First-principles data

compound  space group  case  functional  remark  result  measured
AuPd$_{2}$Sn  #123  on the lattice of AuAg2Sn  DFT (PBEsol)  -  density of states within about 0.2 eV of the Fermi energy 0.499 states/eV per atom; average Fermi velocity 5.329 10⁵ m/s; intraband plasma frequency ω$_{p}$ (isotropic average) 5.100 eV; basal-plane Drude plasma energy ħω_p 4.648 eV; Drude plasma energy ħω_p along the c axis 5.902 eV; orientationally averaged ρλ figure of merit 11.89 10⁻¹⁶ Ω m²  -
ordered CaHf$_{0.5}$Zr$_{0.5}$Sb$_{2}$  #10  -  DFT (r2SCAN)  -  E$_{form}$ -1.0 eV atom⁻¹  -
ZrV$_{2}$C$_{2}$  #71  -  DFT (PBEsol)  -  density of states within about 0.2 eV of the Fermi energy 0.367 states/eV per atom; arithmetic mean of the Voigt and Reuss shear moduli 144.4 GPa; Young's modulus (Voigt–Reuss–Hill average) 350.9 GPa; intraband plasma frequency ω$_{p}$ (isotropic average) 3.603 eV; orientationally averaged ρλ figure of merit 16.32 10⁻¹⁶ Ω m²; Poisson's ratio (Voigt–Reuss–Hill average) 0.215  -
MgZn$_{2}$O$_{3}$  #36  -  hybrid DFT (HSE06)  -  theoretical band gap E$_{g}$ 3.4 eV  MgZn2O3 (alloy, P63mc): band gap 3.99 eV (film, optical transmission)
ScAlF$_{6}$  #148  -  hybrid DFT (HSE06)  -  theoretical band gap E$_{g}$ 9.3 eV  -
Na$_{2}$TiSe$_{3}$  #44  on the lattice of Ag2TiSe3  DFT (r2SCAN)  -  low-frequency dielectric constant 6  -
HfPtGe  P-62m  -  rev-vdW-DF2  -  density of states within about 0.2 eV of the Fermi energy 0.358 states/eV per atom; relative energy E$_{rel}$ (reference: F-43m structure) 134.0 meV per atom  -
SrMg$_{2}$Au  #63  -  hybrid DFT (HSE06)  -  theoretical band gap E$_{g}$ 0.0 eV  -
Cd2SSe  P-4m2  +1.5% biaxial strain in the (110) plane  DFT (PBEsol)  -  total energy per atom referenced to zero strain 1.610 meV per atom; ⟨σ$_{∥}$⟩ (tension positive) 0.652 GPa  -
AgAlSe2  P42/m  -  DSH  -  theoretical band gap E$_{g}$ 4.3 eV  AgAlSe2 (I-42d): band gap 2.55 eV
YLu$_{5}$Al$_{2}$O$_{2}$  #139  -  DFT (r2SCAN)  -  volumetric mass density 8.947 g/cc; avg. NN distance r$_{NN}$ 2.480 Å; a-axis length 6.462 Å; c lattice constant 9.330 Å; average distance between Y and its 2 nearest neighbours 2.403 Å; average distance between Lu and its 2 nearest neighbours 2.281 Å  -
In$_{5}$AlP$_{6}$  #156  -  DFT (PBEsol)  without LO-TO splitting  highest optical phonon frequency at Γ 427 1/cm  -
HgZnSe2  P3m1  -  Stillinger-Weber (force field)  -  volume 25 Å^3/atom  -
defect chalcopyrite CdGa$_{2}$Te$_{4}$  -  -  DFT (PBEsol)  without LO-TO splitting  highest optical phonon frequency at Γ 214 1/cm  highest zone-centre phonon 234 cm⁻¹ (Raman scattering)
ZnInCd$_{3}$  #8  on the lattice of ZnInGa3  OFR2  -  theoretical band gap E$_{g}$ 0.0 eV  -
KAlSbH  #160  -  B1WC  -  theoretical E$_{g}$ (direct) 2.785 eV  -